DFT results

Within HSE06@PBE, SnHf₃O₈ in Cmmm, no. 65 is found to have a computed minimum direct energy gap of 4.484 eV.

A 2D slab of GeBi₂Te₄ (uniaxial ΔL/L_0 = +0.8% along the in-plane direction orthogonal to a shortest lattice vector) was studied in HSE06@PBE, where its ionisation energy equals 5.47 eV.

L10 AuCu in P4/mmm (-1% biaxial strain in the (001) plane) was studied in DFT-PBEsol (remark: doubtful), where its mean Fermi speed equals 10.04 10⁵ m/s and its energy difference ΔE with respect to the unstrained lattice equals 1.389 meV per atom.

Within PBE+U, Cd₃V₂O₇ in Cmc2₁, no. 36 is found to have a maximum spin magnetic moment on a single atom of 1.030 Bohr magnetons.

Within optB88-vdW, In₂AsSb in P3m1, no. 156 (remark: without LO-TO splitting) is found to have an ω_max(Γ) of 193 cm^-1.

Within DFT-PBEsol, GeFe₂O₄ in Fd3̄m, no. 227 (FM ordering) is found to have a magnetic moment per atom of 1.14 μB per atom.

Within SevenNet-l3i5 (machine-learned potential), AuAg₂NiIn in R3m, no. 160 is found to have a K_0 of 105 GPa.

NiCuAl₃ in P3m1, no. 156 was studied in DFT-PBEsol, where its product of resistivity and electron mean free path along the c direction equals 17.95 10⁻¹⁶ Ω m².

CaGaN in P4/nmm (+1.6% biaxial strain in the (001) plane) was studied in DFT-PBEsol, where its strain along the (001) plane normal equals -0.566 %.

Within DFT (LDA), Ta₃WC₄ in P2/m, no. 10 is found to have a mass density of 15.27 g/cm³ and a mean nearest-neighbour distance of 2.187 angstrom.

YSc2In2N5 in R-3m was studied in DFT-PBEsol, where its directionally averaged hole effective mass (harmonic mean) equals 0.414 m_e.

Within DFT-PBE, AlSc₂N₃ in P3̄m1, no. 164 is found to have a mean atomic volume of 10.5 Å³/atom.

BST50 in P4/mmm, no. 123 (+1.5% axial strain in the [001] direction) was studied in PET-OMat-S (machine-learned potential), where its energy difference ΔE with respect to the unstrained lattice equals 2.009 meV per atom and its σ_uniaxial (tensile > 0) equals 3.329 GPa.

RhAl₃ in Pm3̄m, no. 221 was studied in DFT-PBE, where its single-crystal elastic constant C44 equals 42.77 GPa, its polycrystalline Poisson's ratio ν (Hill average) equals 0.352, its longitudinal wave speed c_L in a polycrystal equals 6.146 km/s, its polycrystalline shear wave velocity equals 2.938 km/s and its θ_D^el equals 403.1 K.

W3TaS4Se4 in P3m1 (+1.6% biaxial strain in the (0001) plane) was studied in DFT-PBE, where its density of states within about 0.4 eV of the Fermi energy equals 0.192 states/eV per atom.

AuGa3 in P63/mmc was studied in DFT-PBEsol, where its mean atomic volume equals 18.0 Å³/atom.

rubidium fluoride in Fm3̄m, no. 225 (uniaxial [110] strain of +2%, laterally clamped) was studied in DFT (LDA), where its ε_s equals 6.4. In experiments on unstrained RbF (Fm-3m), the static permittivity is 5.99 (4.2 K).

Within PBE+D3, MgZn5O6 in Cm (+2.4% uniaxial strain along [100], other dimensions held) is found to have an electron effective mass of 0.19 m_e.

Within DFT-PBEsol, Hf₂RuNi in P4/mmm, no. 123 ((001) plane strained biaxially by +2%) is found to have a unit-cell parameter a of 3.232 angstrom, a cell length c of 6.245 angstrom, a mass density of 13.15 g/cm³, a mean nearest-neighbour distance of 2.760 angstrom, a d_min(Ru–first shell) of 2.784 angstrom and a d_max from Ru to its first coordination shell of 2.784 angstrom.

Bi2Ru2O7 in Fd-3m was studied in SevenNet-l3i5 (machine-learned potential), where its mean atomic volume equals 12.8 Å³/atom.

gadolinium oxide in C2/m, no. 12 was studied in DFT-PBE, where its ΔH_f equals -3.44 eV atom⁻¹. Experiment gives Gd2O3 (Ia-3) a formation enthalpy of -1819.6 kJ/mol, or -3.7718 eV/atom (298.15 K).

InGa₃S₄ in P3m1, no. 156 was studied in PBE+D3(BJ), where its mass density equals 4.136 g/cm³, its mean nearest-neighbour distance equals 2.401 angstrom, its unit-cell parameter a equals 3.668 angstrom, its cell length c equals 31.16 angstrom and its mean distance d_avg of the 3 nearest atoms from the S site equals 2.401 angstrom.

Within DFT-PBE, YGaN₂ in P4̄m2, no. 115 (uniaxial [001] strain of +1.5%, laterally clamped) is found to have a computed minimum direct energy gap of 1.603 eV.

Mg₃CdZn₄O₈ in Pm, no. 6 was studied in mBJ, where its electron effective mass equals 0.39 m_e.